Formula & Space group & Case & Method & Remark & Result & lab value \\
\hline
perovskite BaO$_{3}$Sn & - & - & DFT-PBE & - & calculated VBM–CBM gap 0.84 eV & band gap = 3.17 eV (cubic perovskite, single crystal, 5 K, optical absorption) \\
PbGe3Se4 & - & sheet & DFT-r2SCAN & - & conduction-band effective mass 0.54 m_e & - \\
Mo$_{2}$S$_{3}$Te & No. 44 & Sb on the Mo site (next to 2 S and 4 Te), 1 in 8 & PBE+D3(BJ) & - & unit cell dimension a 3.180 Å; b-axis lattice constant 25.84 Å; c-axis length 5.757 Å; average distance from the dopant site to its 6 nearest neighbors 2.781 Å; volumetric strain based on volume per atom 3.406 % & - \\
Al$_{4}$AsP$_{2}$Sb & No. 25 & - & PET-OMat-S (machine-learned potential) & - & G$_{H}$ 38.59 GPa; E$_{VRH}$ 97.32 GPa; ω$_{max}$(Γ) of the simulation cell 389.2 cm⁻¹; ν (Hill average) 0.261; Vickers hardness (empirical model) 5.827 GPa; speed of sound (longitudinal, polycrystalline) 6.084 km/s & - \\
Ge$_{3}$Ti$_{5}$ & No. 193 & neutral native Ti interstitial, 32-atom cell, Ti-rich & optB88-vdW & doubtful: it includes the strain energy of another functional's geometry & E$_{f}$ 2.08 eV & - \\
BiSbTe3 & R3m & sheet, 2 layers & PBE+D3(BJ) & - & average distance from each atom to its closest neighbor 3.056 Å; thickness t measured between outermost atomic centres 17.57 Å; average interlayer spacing 10.11 Å & - \\
MoSe2 & - & Fe substituting for Mo in a sheet, 14.3% Fe & DFT-PBE & - & workfunction 4.63 eV & - \\
Al$_{3}$As$_{4}$Ga$_{2}$Sb & No. 160 & - & DFT-PBE & - & unit cell dimension a 4.134 Å; c-axis length 50.67 Å; density ρ 4.264 g/cm³; average distance from each atom to its closest neighbor 2.506 Å; shortest interatomic distance 2.484 Å & - \\
tetragonal F$_{2}$Zn(110) surface & - & 6.8 Å film & PBE0@PBE & - & ionization potential (IP) 10.87 eV & - \\
fcc Pd(001) surface & - & 11.6 Å film & r2SCAN+SOC & - & surface energy σ 1.75 J/m^2 & Pd (fcc, Fm-3m): mean surface energy = 2.1 J/m² \\
MnNi & No. 166 & - & DFT-PBEsol & doubtful & unit cell dimension a 2.423 Å; c-axis length 12.15 Å; density ρ 9.166 g/cm³; average distance from each atom to its closest neighbor 2.423 Å; shortest interatomic distance 2.423 Å & - \\
In$_{2}$SSe(100) surface & No. 31 & 8.2 Å film & DFT-PBE & - & ionization potential (IP) 5.70 eV & - \\